Simulation summary

According to PBEsol, CuNiZn2Ge [P2/m] (1 + 1 superlattice) has a Debye temperature from elastic constants of 385.0 K.

At the HSE06 level, V5Pt [Cmmm, no. 65] shows a calculated energy band gap of 0.00 eV.

According to HSE06, TaCo2Al [Fm-3m] has a c44 of 156.4 GPa, a largest local spin magnetic moment μ_spin of 1.373 μ_B, a Poisson's ratio (Hill) of 0.234, a longitudinal sound velocity vl (polycrystalline) of 5.956 km/s, a vt (polycrystal) of 3.510 km/s and a Debye temperature from elastic constants of 491.3 K. Measurements on it find an ordered moment of 0.75 μB (for Co).

At the r2SCAN-L level, DyCuOTe [P4/nmm] shows a mean density of states in a window of roughly ±0.4 eV centred on EF of 0.828 states/eV per atom, a spin polarization around the Fermi energy of -79.87 % and a largest local spin magnetic moment μ_spin of 4.622 μ_B.

At the r2SCAN level, Pt2Cu3Au3 [P2/c, no. 13] (superlattice period 2 + 2) shows a crystallographic density Dx of 16.36 g/cm^3, an average distance from each atom to its closest neighbor of 2.639 Å, a cell parameter a of 9.233 Å, a unit-cell parameter b of 5.543 Å, a cell parameter along the c axis of 4.740 Å and an angle β between the conventional lattice vectors a and c of 101.4 deg.

At the r2SCANh level, delafossite AgGaO2 [R-3m, no. 166] shows a calculated energy band gap of 1.85 eV. Experimentally, AgGaO2 (R-3m) has a band gap of 2.5 eV (3-layer polytype, powder, diffuse reflectance).

According to vdW-DF-cx, Ir3Co [I4/mmm, no. 139] (remark: doubtful: it includes the strain energy of another functional's geometry) has a ΔEf of 0.01 eV atom⁻¹.

At the HSE06 level, ordered Mg0.25Hg0.25Cd0.5Se [P222_1, no. 17] (superlattice period 2 + 2) shows a volume of 28.4 Å³/atom.